Simulation summary

Task: estimate the SevenNet-l3i5 (machine-learned potential) result for the Au-Hg-Sn compound Au6HgSn (R-3m) (remark: without LO-TO splitting).
Answer: highest phonon wavenumber at q = 0 (without LO–TO splitting) 111 cm⁻¹

Task: estimate the r2SCAN result for AgCuSe (Cmcm) (+5.4% shear strain between [001] and [100]) (remark: without LO-TO splitting).
Answer: highest phonon wavenumber at q = 0 (without LO–TO splitting) 218 cm⁻¹

Q: What does PBE give for As1 P1 Sn1 Zn1 (Pmm2) (uniaxially strained by +1% along [010], zero transverse strain) (remark: without LO-TO splitting)?
A: The highest phonon wavenumber at q = 0 (without LO–TO splitting) is 296 cm⁻¹.

Task: estimate the r2SCAN result for cubic SrTiO3 (Pm-3m) (remark: without LO-TO splitting).
Answer: highest phonon wavenumber at q = 0 (without LO–TO splitting) 540 cm⁻¹
Experiment gives it a highest zone-centre phonon of 546.1 cm⁻¹ (cubic perovskite, single crystal, 300 K, FTIR reflectivity).